Computed values

| Crystal | Space group | Case | Functional | Remark | Result | expt. |
|---|---|---|---|---|---|---|
| B2Bi2O7Zn | Pba2 | - | PBE0 | - | ε_inf 4.01 | - |
| ilmenite FeO3Ti | - | - | r2SCAN+rVV10 | - | effective isotropic shear modulus μ 74.5 GPa; effective isotropic Young modulus Y 200 GPa; isotropic Poisson's ratio 0.339; C11 347 GPa; C12 167 GPa; C13 148 GPa | - |
| MAX-phase GaNTi2 | - | - | optB86b-vdW | - | incompressibility 166 GPa | bulk modulus 189 GPa (anvil cell compression) |
| layered perovskite Sr2RuO4 | I4/mmm | - | optB86b-vdW | - | total magnetic moment per atom 0.0 Bohr magnetons per atom | - |
| 3C-CSi | - | - | optB88-vdW | - | longitudinal acoustic velocity (v_L) 12.1 km s⁻¹; speed of sound (shear) 7.74 km s⁻¹; Debye characteristic temperature 1146 K | longitudinal speed of sound 11.2 km/s (cubic), Debye temperature 1200 K (3C); CSi (P63mc): transverse speed of sound 7.62 km/s (ceramic, pressureless sintered Regular Hexoloy, residual porosity, density 3.152 g/cm3, ultrasonic) |
| CuAs2O4 | P42/mbc | - | DFT-PBE | - | effective isotropic shear modulus μ 8.59 GPa; effective isotropic Young modulus Y 21.5 GPa; isotropic Poisson's ratio 0.254; C11 10.7 GPa; C12 7.3 GPa; C13 5.7 GPa | - |
| CsI3Sn | Pnma | - | hybrid DFT (HSE06) | it relaxed far from the starting structure | a-axis lattice constant 8.906 Å; b-axis lattice constant 12.453 Å; c 8.617 Å | a = 10.35, b = 4.763, c = 17.684 Å (300 K, X-ray diffraction, on the paper's own axes) |
| B2 LuPd | - | - | revPBE+D3 | - | atomic volume 19 Å³ per atom | volume 20.04 Å³/atom (diffraction) |
| Li3N | P6/mmm | - | PBE0 | - | formation energy from the elements -0.4 eV atom⁻¹ | formation enthalpy -164.56 kJ/mol (298 K) |
| Ba2CuO6Te | C2/m | - | r2SCAN0 | - | computed electronic band gap 4.9 eV | - |
| rhodochrosite (CMnO3) | R-3c | - | PBE+D3 | D3 may have made this false; in its own antiferromagnetic order | total magnetic moment per atom 0.0 Bohr magnetons per atom | - |
| ZnB12O14(OH)10 | P21/c | - | AM05 | - | computed electronic band gap 5.9 eV | - |
| barite-type BaCrO4 | - | - | DFT (r2SCAN) | - | C33 107 GPa; C44 1.6 GPa; C66 18.1 GPa | - |
| Ag6Mo10O33 | P-1 | - | BLYP | it relaxed far from the starting structure | a-axis lattice constant 7.726 Å; b-axis lattice constant 8.853 Å; c 12.381 Å; angle between the b and c axes 87.94 °; angle β between lattice vectors a and c 76.12 °; γ 76.89 ° | - |
| Na3MoO4Cl | P4/nmm | on the r2SCAN structure | HISS | - | computed electronic band gap 6.6 eV | - |
| Ni5Pr | P6/mmm | - | RPBE | - | atomic volume 15 Å³ per atom | volume 14.12 Å³/atom (diffraction) |
| chalcopyrite GeP2Zn | - | - | DFT (r2SCAN) | without LO-TO splitting | ω_max(Γ) 394 1/cm | highest zone-centre phonon 399 cm⁻¹ (optical phonon spectroscopy) |
| marcasite-type RuP2 | Pnnm | on the r2SCAN structure | CAM-B3LYP | - | computed electronic band gap 3.5 eV | optical gap 0.8 eV (single crystal, 298 K, contains 0.85 wt% Sn from flux, optical absorption edge) |
| zircon-type LuO4V | - | with r2SCAN cell and atomic positions | r2SCAN with spin-orbit coupling | - | computed electronic band gap 3.3 eV | band gap 3.79 eV (normal-incidence reflectance maximum) |
| defect chalcopyrite CdGa2S4 | - | - | r2SCAN0 | - | computed electronic band gap 4.3 eV | band gap 3.44 eV (single crystal, photoelectric measurements) |
| Heusler NbNi2Sn | - | - | B3LYP | - | formation energy from the elements -0.2 eV atom⁻¹ | - |
| tetragonal C2Ce | - | - | revPBE+D3 | - | total magnetic moment per atom 0.0 Bohr magnetons per atom | - |
| orthopyroxene-type GeMnO3 | - | - | DFT-PBEsol | in its own antiferromagnetic order | total magnetic moment per atom 0.0 Bohr magnetons per atom | - |
| scheelite-type CaMoO4 | I41/a | - | vdW-DF2 | - | effective isotropic shear modulus μ 36.9 GPa; effective isotropic Young modulus Y 95.2 GPa; isotropic Poisson's ratio 0.290; C11 133 GPa; C12 52.9 GPa; C13 48.7 GPa | shear modulus 39.9 GPa (powellite, single crystal, 298 K, isotropic average), Young's modulus 103 GPa, Poisson's ratio 0.29, C11 144.7 GPa (tetragonal, single crystal, 298 K), C12 66.4 GPa (tetragonal, single crystal, 298 K), C13 44.8 GPa (single crystal, 293 K) |